| crystal | symmetry | case | measured | functional | remark | maximum zone-center phonon frequency (no LO-TO splitting) [cm^-1] |
|---|---|---|---|---|---|---|
| rhombohedral Cd3 Mg2 S3 Te2 | R3m | [11-20] axis strained by +1.6%, remaining dimensions unchanged | - | DFT (PBEsol) | without LO-TO splitting | 356 |
| BaSr3S4 | P4/mmm | - | - | r2SCAN meta-GGA | without LO-TO splitting | 256 |
| trigonal zinc monoselenide | P3m1 | cell parameters taken from ZnS | unstrained ZnSe (zincblende, F-43m): highest zone-centre phonon = 207 cm⁻¹ (Raman scattering) | CHGNet 0.3.0+D3(BJ) (machine-learned potential) | without LO-TO splitting | 273 |
| trigonal Hg1 Mg3 Se3 Te1 | P3m1 | (11-20) in-plane biaxial strain of +1.2% | - | HSE06 hybrid DFT | without LO-TO splitting | 291 |
| TiV2Co6Sn3 | Immm | at 4 GPa | - | PET-OMat-S (machine-learned potential) | without LO-TO splitting | 278 |
| orthorhombic C1 Si1 Ti2 | Pmc2_1 | - | - | PET-MAD-S 1.6 (machine-learned potential) | without LO-TO splitting | 530 |
| tetragonal Cu1 La1 Mg1 | P4/nmm | - | - | DFT (PBEsol) | without LO-TO splitting | 300 |
| Hg2Zn4S5Se | R3m | -1% biaxial strain in the (0001) plane | - | PET-OMat-S (machine-learned potential) | without LO-TO splitting | 322 |